Simulation summary

## MgZnSe2 (space group R-3m, No. 166)
DFT-PBEsol results
remark: doubtful: the gap is so narrow that the bands may be inverted
effective mass of electrons: 0.22 mₑ

## ScGaN2 (space group P3m1), +1% biaxial strain in the (0001) plane
DFT-r2SCAN results
strain energy: 1.919 meV atom⁻¹
⟨σ∥⟩ (tension positive): 2.413 GPa

## rocksalt zirconium(III) nitride, +3.6% biaxial strain in the (001) plane, other dimensions held
DFT-PBEsol results
average distance from each atom to its closest neighbor: 2.276 Å
shortest bond length from N to its first coordination sphere: 2.276 Å
longest N bond length in the first coordination shell: 2.358 Å

## kotulskite (PdTe) (space group P63/mmc), -0.75% biaxial strain in the (0001) plane
WC results
D(E) averaged from about 0.2 eV below to about 0.2 eV above EF: 0.497 states/eV per atom
⟨vF⟩: 5.872 10⁵ m/s

## RuRh (space group R-3m, No. 166)
MACE-MPA-0 (machine-learned potential) results
atomic volume: 14.1 A^3/atom

## A15 Nb3Ga
DFT-PBE results
D(E) averaged from about 0.2 eV below to about 0.2 eV above EF: 1.505 states/eV per atom

## In3BSb4 (space group P-43m)
PET-OMAD-S (machine-learned potential) results
E_f: 0.15 eV atom⁻¹

## Ga3P2As (space group I-4m2, No. 119)
DFT-PBEsol results
softest optical mode frequency at q = 0 (negative if unstable): 79.17 cm⁻¹
directionally averaged lattice thermal conductivity κL at room temperature: 37.17 W m⁻¹ K⁻¹
κ_lat ⊥ c at room temperature: 41.18 W m⁻¹ K⁻¹
average κL at room temperature (isotopically pure): 38.32 W m⁻¹ K⁻¹

## trilithium antimonide (Li3Sb) (space group Fm-3m, No. 225), +1% uniaxial strain along [111], other dimensions held
DFT-r2SCAN results
average distance from each atom to its closest neighbor: 2.831 Å
shortest bond length from Li to its first coordination sphere: 2.830 Å
longest Li bond length in the first coordination shell: 2.861 Å

## orthorhombic osmium diboride (space group Pmmn, No. 59), +2.4% biaxial strain in the (010) plane
DFT-r2SCAN results
atomic volume: 9.5 A^3/atom
observed: unstrained OsB2 (Pmmn): volume 9.14 Å³/atom (diffraction)

## TiNbRu2 (space group P4/mmm, No. 123)
DFT (LDA) results
D(E) averaged from about 0.2 eV below to about 0.2 eV above EF: 0.786 states/eV per atom
⟨vF⟩: 3.392 10⁵ m/s

## Ga2PAs (space group R-3m), on the lattice of Al2PAs
DFT-PBEsol results
electrical resistivity at 300 K: 19.4 micro-ohm cm